{"compound": "tetragonal K2PCl5", "space_group": "I4mm", "method": "r²SCAN+rVV10", "formation energy [eV/atom]": -1.53}
{"compound": "monoclinic Sn3Mo2Sc4C3", "space_group": "C2/c", "method": "r2SCAN", "formation energy [eV/atom]": -0.61}
{"compound": "cubic InNi4Sb12", "space_group": "Im-3", "method": "r2SCAN", "formation energy [eV/atom]": -0.10}
{"compound": "MnAl5", "space_group": "P6322", "method": "r2SCAN", "formation energy [eV/atom]": -0.11}
{"compound": "orthorhombic Al2Ga2Ag7", "space_group": "Imm2", "method": "r2SCAN", "formation energy [eV/atom]": 0.01}
{"compound": "PtTi3S8", "space_group": "R-3m", "method": "r²SCAN+rVV10", "formation energy [eV/atom]": -1.18}
{"compound": "orthorhombic CrW2V3", "space_group": "Cmmm", "method": "r2SCAN", "formation energy [eV/atom]": -0.02}
{"compound": "CuSeO4", "space_group": "C2/c", "method": "r2SCAN", "formation energy [eV/atom]": -0.69, "experiment": "CuSeO4 (phase not stated): formation enthalpy -114.36 kcal/mol, or -0.82652 eV/atom (298 K)"}
{"compound": "CuFe3(PO4)4", "space_group": "Pm", "method": "r²SCAN+U", "formation energy [eV/atom]": -2.04}
{"compound": "hexagonal Ni5Eu", "space_group": "P6/mmm", "method": "r2SCAN", "formation energy [eV/atom]": -0.12}
{"compound": "tetragonal ordered YGa0.2Al0.8", "space_group": "P4/mmm", "method": "r2SCAN", "formation energy [eV/atom]": -0.48}
{"compound": "orthorhombic Sm2Te5", "space_group": "Cmcm", "method": "r²SCAN+rVV10", "formation energy [eV/atom]": -1.29}
{"compound": "monoclinic HfSrS3", "space_group": "P2_1/m", "method": "r2SCAN", "formation energy [eV/atom]": -2.03}
{"compound": "monoclinic TcPb2F8", "space_group": "C2/m", "method": "r2SCAN", "formation energy [eV/atom]": -2.55}
{"compound": "CeAsOSe2", "space_group": "P21/m", "method": "r2SCAN", "formation energy [eV/atom]": -1.75}
{"compound": "triclinic C18H15BrNO3P", "space_group": "P-1", "method": "r²SCAN+rVV10", "formation energy [eV/atom]": -0.20}
{"compound": "Cs4PuO5", "space_group": "I4", "method": "r²SCAN+rVV10", "formation energy [eV/atom]": -2.18}
{"compound": "hexagonal CuMgSc", "space_group": "P-62m", "method": "r2SCAN", "formation energy [eV/atom]": -0.15}
{"compound": "Ba6Sr8Ca", "space_group": "R-3", "method": "r2SCAN", "formation energy [eV/atom]": 0.01}
{"compound": "orthorhombic PdHf", "space_group": "Cmcm", "method": "r2SCAN", "formation energy [eV/atom]": -0.68, "experiment": "formation enthalpy -134.8 kJ/mol, or -0.6986 eV/atom (high-temperature mixing calorimetry at 1400 K)"}
{"compound": "tetragonal Ir2FeTi3", "space_group": "P4/mmm", "method": "r2SCAN", "formation energy [eV/atom]": -0.73}
{"compound": "hexagonal Fe3Y2Si", "space_group": "P6_3/mmc", "method": "r2SCAN", "formation energy [eV/atom]": -0.27}
{"compound": "orthorhombic CaLiBO3", "space_group": "Pbca", "method": "r2SCAN", "formation energy [eV/atom]": -2.87}
{"compound": "trigonal Cu4Pd7Ti", "space_group": "P-3m1", "method": "r2SCAN", "formation energy [eV/atom]": -0.23}
{"compound": "hexagonal Ga6Cu4Y", "space_group": "P-6m2", "method": "r2SCAN", "formation energy [eV/atom]": -0.23}
{"compound": "cubic Pu3CdTl4O12", "space_group": "Im-3m", "method": "r²SCAN+U", "formation energy [eV/atom]": -1.96}
{"compound": "tetragonal NaFr2At", "space_group": "P4/mmm", "method": "r²SCAN+rVV10", "formation energy [eV/atom]": -0.73}
{"compound": "rhombohedral Li2NaAsF6", "space_group": "R3", "method": "r2SCAN", "formation energy [eV/atom]": -2.71}
{"compound": "Ba2Sr6Pt", "space_group": "Fm-3m", "method": "r2SCAN", "formation energy [eV/atom]": -0.27}
{"compound": "triclinic RuTlK2Br6", "space_group": "P-1", "method": "r²SCAN+rVV10", "formation energy [eV/atom]": -1.10}
{"compound": "orthorhombic SnInCo", "space_group": "Fddd", "method": "r2SCAN", "formation energy [eV/atom]": 0.09}
{"compound": "C3H9Cl2PPt", "space_group": "P21/c", "method": "r²SCAN+rVV10", "formation energy [eV/atom]": -0.38}